Compound	Symmetry	System	Functional	Remark	Result	experiment
Al3AsSb2	P3m1	+3% biaxial strain in the (11-20) plane, other dimensions held	PBEsol	doubtful: it includes the strain energy of another functional's geometry	energy relative to the unstrained structure 38.20 meV/atom	-
PbHgF3	R3c	-	PBE	-	density of states within about 0.2 eV of the Fermi energy 0.465 states/eV per atom	-
W2MoO9	P-3m1	+1.5% biaxial strain in the (0001) plane	HSE06@PBE	-	theoretical band gap 1.9 eV	-
Ta2W2TiC5	I4/mmm	-	PBEsol	-	ΔH_f -0.4 eV/atom	-
W6FeNi	Pm-3	-	SevenNet-l3i5 (machine-learned potential)	-	ΔH_f 0.2 eV/atom	-
Li2AgCl3	Immm	-	PBEsol	-	longest Li–X distance (X = first-shell neighbor) 2.623 Å	-
Sn2GeSi3N8	Pm	+2.25% biaxial strain in the (001) plane	PBEsol	-	theoretical minimum vertical band gap 1.936 eV	-
MoPtSe4	P-6m2	-	LDA	-	ΔH_f -0.3 eV/atom	-
AlBN2	P3m1	-1% biaxial strain in the (0001) plane	PBEsol	-	lattice strain perpendicular to the (0001) planes 0.295 %	-
GeAl2O4	Fd-3m	-	PBEsol	-	min. optical phonon freq. at Γ (imag. as negative) 147.4 1/cm	-
IrCuF8	Imm2	-	PBEsol	-	lattice constant a 6.400 Å; b lattice parameter 7.456 Å; length of lattice vector c 5.581 Å; mass per unit volume 5.085 g/cm^3; average nearest-neighbor distance ⟨d_NN⟩ 1.841 Å; shortest Ir nearest-neighbour distance 1.859 Å	-
Mo3WSe8	-	2D form	revPBE	-	VBM depth below vacuum 5.0 eV	-
rhombohedral YOF	R-3m	+2.4% biaxial strain in the (0001) plane	PBE	-	theoretical band gap 4.9 eV	unstrained YOF (R-3m): band gap 7.2 eV (powder)
ScYAl4N6	Cm	-	PBE	-	CBM effective mass 0.79 mₑ	-
Li6NBr3	I4/m	-	PBE	-	lattice constant a 6.354 Å; length of lattice vector c 8.919 Å; mass per unit volume 2.724 g/cm^3; average nearest-neighbor distance ⟨d_NN⟩ 2.148 Å; shortest Li nearest-neighbour distance 1.904 Å; longest Li–X distance (X = first-shell neighbor) 1.928 Å	-
CdZnS2	P3m1	+4.5% biaxial strain in the (0001) plane, other dimensions held	PBE	-	hole effective mass m_h* harmonically averaged over directions 0.354 mₑ; energy relative to the unstrained structure 33.25 meV/atom; average in-plane normal stress (+ tensile, − compressive) 4.912 GPa	-
wolframite-type MnWO4	-	+4.5% biaxial strain in the (100) plane	PBE	-	net spin moment 0.8 μB per atom	-
Zr2FeAu3	R-3m	-	optB86b-vdW	doubtful	volume per atom 18 Å³ per atom	-
Pb2HfSnO6	Pmm2	-0.8% uniaxial strain along [100]	PBEsol	-	volume per atom 14 Å³ per atom	-
Ge2Sn	P3m1	-	PBE	-	volume per atom 28 Å³ per atom	-
LiNiSn4	I4/mcm	-	PBE	-	lattice constant a 6.542 Å; length of lattice vector c 11.94 Å	-
CsBaI3	Pnma	-0.75% uniaxial strain along [001]	r2SCAN	-	CBM effective mass 1.01 mₑ	-
HfNbSeSTe2	-	2D form, +1.2% uniaxial strain in its plane, at right angles to a shortest lattice vector	MACE-MPA-0 (machine-learned potential)	-	energy relative to the unstrained structure 0.856 meV/atom; uniaxial membrane stress (negative in compression) 0.583 N/m	-
SnSi3O8	Cmmm	Cmm2 order	SevenNet-l3i5 (machine-learned potential)	-	volume per atom 9 Å³ per atom	-
PNbO4	Cmcm	-	PBE	-	VRH shear modulus G 78.80 GPa; Hill-averaged Young's modulus 195.6 GPa	-
Ni4SiGe3	Pm	+1% uniaxial strain along [100]	PBE	-	longest Ge–X distance (X = first-shell neighbor) 2.846 Å; mean strain normal to the load axis -0.350 %	-
Ba3Hf2Te7	I4/mmm	-	PET-MAD-S 1.6 (machine-learned potential)	-	VRH shear modulus G 15.18 GPa; Hill-averaged Young's modulus 40.61 GPa; elastic stiffness constant C11 76.61 GPa; elastic stiffness constant C12 21.14 GPa; elastic stiffness constant C13 27.64 GPa; elastic stiffness constant C33 69.38 GPa	-
TiS	P-6m2	-	BLYP	doubtful	density of states within about 0.2 eV of the Fermi energy 0.212 states/eV per atom	-
BaSr2O3	P-3m1	-	r2SCAN	-	min. optical phonon freq. at Γ (imag. as negative) 67.62 1/cm	-
Li5NCl2	R-3m	+1.5% uniaxial strain along [1-100]	optB88-vdW	-	energy relative to the unstrained structure 0.715 meV/atom; uniaxial stress σ (positive in tension) 1.079 GPa	-
BaCuTeF	P4/nmm	-	PBE0	-	theoretical minimum vertical band gap 2.508 eV	band gap 2.3 eV (P4/nmm, 298 K, bulk)
PtPd5Si3	Amm2	-	PBE	-	longest Pt–X distance (X = first-shell neighbor) 2.474 Å	-